Calculated properties

BiSb3SeTe5 [R3m], +3% uniaxial strain along [1-100] by PBE+D3(BJ) -> a-axis length 4.349 Å, lattice parameter c 58.46 Å, ρ 6.846 g cm⁻³, mean nearest-neighbour distance 3.012 Å, min. Sb–1NN distance 2.843 Å, largest Sb–ligand distance in the first coordination shell 3.194 Å
tetragonal ZnSbBiO [P4/nmm], at a pressure of 3 GPa by GGA-PBEsol -> average volume per atom 19.1 Å³ per atom
cubic ordered Mg$_{0.5}$Zn$_{0.5}$Sc$_{2}$O$_{4}$ [F$\bar{4}$3m], uniaxial strain ε = +2.4% along [001] by r2SCAN meta-GGA -> average volume per atom 12.1 Å³ per atom
monoclinic ordered TiCl$_{1.5}$I$_{1.5}$ [Pm], uniaxial strain ε = +1.5% along [010] by vdW-DF-cx -> average volume per atom 30.3 Å³ per atom
monoclinic HfWO$_{4}$ [Pc], at a pressure of 7.5 GPa by MACE-MPA-0 (machine-learned potential) -> average volume per atom 11.3 Å³ per atom
GeF2 [P212121], +4.5% uniaxial strain along [001], other dimensions held by rev-vdW-DF2 -> hole effective mass m$_{h}$* harmonically averaged over directions 2.268 m_e, energy relative to the unstrained structure 1.481 meV per atom, applied uniaxial stress (σ > 0 for tension) 1.207 GPa
C40 VSi$_{2}$ by GGA-PBEsol -> average volume per atom 12.5 Å³ per atom; vs lab value: volume 12.82 Å³/atom (diffraction)
tetragonal BaBiO$_{2}$Br [I4mm], ε = +2% along [110], all other strain components zero by PBEsol+D3(BJ) -> energy relative to the unstrained structure 3.246 meV per atom, applied uniaxial stress (σ > 0 for tension) 2.391 GPa
PdNi3Si4 [Pm] by PET-OMat-S (machine-learned potential) -> arithmetic mean of the Voigt and Reuss shear moduli 61.44 GPa, Young's modulus (Voigt–Reuss–Hill average) 163.2 GPa, Poisson's ratio ν$_{H}$ in the Hill approximation 0.328, polycrystalline longitudinal sound velocity 6.136 km s⁻¹, isotropic aggregate V$_{S}$ 3.106 km s⁻¹, Debye temperature from elastic constants 442.3 K
Sn2C5Si [R3m] by SCAN -> formation energy 1.14 eV/atom
cubic Pb$_{2}$YNbO$_{6}$ [Fm$\bar{3}$m] by r2SCAN meta-GGA -> average volume per atom 14.6 Å³ per atom
monoclinic BiSbS$_{3}$ [Cc] by GGA-PBEsol -> ρ 5.893 g cm⁻³, mean nearest-neighbour distance 2.560 Å, a-axis length 10.01 Å, b 7.285 Å, lattice parameter c 6.977 Å, angle between the a and c axes of the conventional cell 108.9 °